Computed values

tetragonal VSiTe (space group P4/nmm, no. 129) / r2SCAN+D3(BJ) / density of electronic states g(E) within roughly 0.2 eV on either side of the Fermi level: 0.589 states/eV per atom
rhombohedral CaTlSCl (space group R3m, no. 160), 2D form, number of layers: 2 / optB88-vdW (remark: doubtful) / ionisation energy: 7.2 eV
monoclinic Sc₄SiGeS₂ (space group P2/m, no. 10) / HSE12 / calculated band gap: 0.0 eV
tetragonal AlZrTaO₆ (space group P4₂nm, no. 102) / HSE06 / ΔH_f: -3.2 eV atom⁻¹
hexagonal Al₂PAs(112̄0) slab (space group P6̄m2, no. 187), 9.1 Å thick film / PBEsol+D3(BJ) / calculated band gap: 1.0 eV
hexagonal Sc₃AlN₂ (space group P6₃/mmc, no. 194), C-for-N substitution (CN), 1 of 16 replaced / vdW-DF2 / density of electronic states g(E) within roughly 0.4 eV on either side of the Fermi level: 0.376 states/eV per atom
HfTiCu2Ge4 (space group P4mm), W substituting for Ti, 1 in 4 / r2SCAN / substitution energy: 1.7 eV
HInO2 (space group P213) / HSE06 / calculated widest DOS gap near the Fermi level E_F: 3.388 eV / calculated energy gap between occupied and unoccupied states: 3.388 eV; vs lab value: HInO2 (Pmn21): optical gap 3.7 eV (at an unstated temperature, by diffuse reflectance, on a powder)
monoclinic CuClI (space group C2/m, no. 12), 2D form, number of layers: 2 / PBEsol+D3(BJ) / density of electronic states g(E) within roughly 0.2 eV on either side of the Fermi level: 0.660 states/eV per atom
trigonal TiSiC₂(112̄0) slab (space group P3m1, no. 156), 6.5 Å thick film / HSE06 / calculated band gap: 1.6 eV
monoclinic AgAu₃Sn (space group C2/c, no. 15), neutral Ag vacancy (VAg), 30-atom host supercell, chemical potentials taken from the elemental phases / LDA (remark: doubtful: it includes the strain energy of another functional's geometry) / formation energy: 1.0 eV
tetragonal ScTi₂Co₃(110) slab (space group P4/mmm, no. 123), 8.4 Å thick film / r2SCAN+rVV10 (remark: doubtful) / E_vac − E_F: 4.2 eV
cubic Zr₃V₃C (space group Fd3̄m, no. 227), Sn-for-vanadium substitution (Sn_V) (site 2 of 2), 1 of 12 replaced / r2SCAN+D3(BJ) / density of electronic states g(E) within roughly 0.4 eV on either side of the Fermi level: 1.129 states/eV per atom
orthorhombic K₂CrOF₅ (space group Cmcm, no. 63), S-for-F substitution (SF) (site 2 of 3), 5% S-doped / r2SCAN+rVV10 / total magnetic moment per cell: 5 Bohr magnetons / largest local magnetic moment (spin contribution): 2.302 Bohr magnetons
monoclinic Y₃Pd₄Ga₄ (space group C2/m, no. 12), Cd-for-Ga substitution (CdGa), 1 of 12 replaced / HSE06 / density of electronic states g(E) within roughly 0.4 eV on either side of the Fermi level: 0.442 states/eV per atom
omega-WB₂, Au-for-W substitution (AuW), 6.25% Au-doped / HISS / density of electronic states g(E) within roughly 0.4 eV on either side of the Fermi level: 0.197 states/eV per atom